Simulation summary

formula; space group; case; observed; theory; remark; result
La2MgZrO6; P21/c; -; -; hybrid DFT (HSE06); -; average volume per atom 13.2 Å³ per atom
titanium molybdenum carbide Ti4MoC5; No. 166; H_i center; -; DFT (r2SCAN); -; "binding energy (BE) of one additional H atom -1.11 eV; change in cell volume induced by one extra hydrogen atom 2.6 Å3; change in total magnetization of the cell upon insertion of one H atom 0.00 μB"
K3Al2H6F3; No. 176; -; -; r2SCAN+rVV10; -; calculated min. direct gap 4.08 eV
CsBO2; No. 167; -; volume = 18.71 Å³/atom (diffraction); DFT (r2SCAN); -; average volume per atom 18.9 Å³ per atom
Hf-Mo compound HfMo2; No. 227; -; -; r2SCAN, from the Fermi surface; -; direction-averaged plasma frequency 5.13 eV
magnesium iridium germanide Mg2IrGe; No. 194; -; -; DFT (r2SCAN); -; bulk modulus B 112 GPa
delafossite YCuO2; No. 166; (01-12) slab, against: GaAs; -; band alignment (HSE06, as a correction to r2SCAN+rVV10); -; "ΔE_c relative to GaAs (HSE06, most stable surface) 2.47 eV; VBO for holes coming from GaAs (HSE06, most stable face) 0.02 eV; minimum band offset relative to GaAs (HSE06) 0.02 eV"
zinc chromium nitride Zn3CrN4; No. 31; (120) slab, NM calculation; -; DFT (r2SCAN); -; surface energy 1.13 J/m^2
KLiPt4Al8; R-3m; compare: mixture; -; RPBE against the same mixture relaxed again; -; energy above the competing-phase mixture (RPBE) 46 meV per atom
K4SiSe2S2; P21212; -; -; r2SCAN+rVV10; -; net magnetization 0.00 Bohr magnetons per atom
SnGeClF3; No. 198; -; -; hybrid DFT (HSE06); -; calculated band-gap energy 4.77 eV
KSH; No. 11; -; -; HSEsol; -; calculated band-gap energy 4.36 eV
calcium yttrium oxide Ca5Y2O7; No. 139; -; -; DFT (r2SCAN); -; average volume per atom 13.8 Å³ per atom
zirconium tin oxide ZrSn3O8; No. 65; -; -; the study of doping limits (r2SCAN, against HSE06's band edges); -; E_pin(p-type) − E_VBM 0.77 eV
double perovskite Ba2ZnWO6; -; -; -; hybrid DFT (HSE06); with a line 83% as strong at 576 cm⁻¹; HSE06 frequency of the strongest IR mode 303 cm-1
lead thorium oxide Pb2ThO4; No. 166; -; -; DFT (r2SCAN); -; average volume per atom 19.2 Å³ per atom
Bi2ZnO5; Pbca; -; -; DFT (r2SCAN); -; "modulus of elasticity in shear 42 GPa; elastic modulus (E) 111 GPa"
Al7Te10; R32; no spin; -; r2SCAN+rVV10; -; average volume per atom 32.2 Å³ per atom
cubic spinel Zn2GeO4; -; -; Zn2GeO4 (willemite, R-3): band gap = 4.6 eV; DFT (r2SCAN); -; calculated band-gap energy 2.21 eV
sodium manganese iridium arsenide NaMn7Ir6As; No. 129; -; -; DFT (r2SCAN); -; "largest local moment 3.51 μB; magnetization 0.00 T; Fermi-level spin polarization magnitude 0.00 %; min(E_non-FM) − E_FM -212 meV per magnetic atom"
ordered Ba2.5Sr0.5MgSi2O8; No. 12; (001) slab; -; DFT (r2SCAN); -; surface energy 0.87 J/m^2
ThB4O8; No. 15; -; -; r2SCAN, Reuss's bound at 300 K; -; r2SCAN Reuss-averaged bulk modulus at 300 K 157.7 GPa
thiogallate-type CdAl2S4; -; -; density = 3.06 g/cm³ (thiogallate); r2SCAN+rVV10; -; "mass density 3.13 g/cm3; signed distance to the hull of all other phases (positive above) -29 meV per atom; atomization energy per atom 4.17 eV/atom"
Co-Ni-Pb compound CoNi6Pb; No. 129; -; -; DFT (r2SCAN); the magnetic order is undecided; net magnetization 0.72 Bohr magnetons per atom
wurtzite AlSb; P63mc; -; AlSb (F-43m): highest zone-centre phonon = 319 cm⁻¹ (infrared reststrahlen reflectivity); r2SCAN, harmonic; -; "frequency of the lowest-lying optic mode at the Brillouin-zone centre (r²SCAN, imaginary taken as negative) 51 cm-1; r2SCAN wavenumber of the highest optical mode at Γ excluding the non-analytical term 325 cm-1; lowest r2SCAN vibrational frequency among modes that double the unit cell (negative for an imaginary mode) 44 cm-1; largest imaginary phonon frequency (r2SCAN, given as negative, 0 if none) 0 cm-1; highest phonon frequency calculated with r2SCAN 335 cm-1; ⟨ω_ph⟩ (r2SCAN) 198 cm-1"
barium mercury telluride Ba2HgTe2; No. 129; -; -; r2SCAN+rVV10; -; calculated min. direct gap 1.46 eV
Li4HgCdSn2S8; P-4; -; -; r2SCAN+rVV10; -; net magnetization 0.00 Bohr magnetons per atom
iron rhenium oxide FeReO5; No. 9; -; -; r2SCAN+U+rVV10; -; mass density 5.13 g/cm3
In2Hf2Ta2N3; P-3m1; -; -; DFT (r2SCAN); -; net magnetization 0.00 Bohr magnetons per atom
marshite (CuI); -; -; density = 5.68 g/cm³ (marshite, γ, sphalerite type), cohesive energy = 2.65 eV per atom; r2SCAN+rVV10; -; "mass density 5.91 g/cm3; atomization energy per atom 2.96 eV/atom"
SrYSb; P4/nmm; -; -; r2SCAN+rVV10; -; formation enthalpy -0.99 eV/atom
MgSc4HfN6; C2/m; neutral N vacancy; -; r2SCAN with the RPA's correction; -; N vacancy formation energy with RPA correction 3.56 eV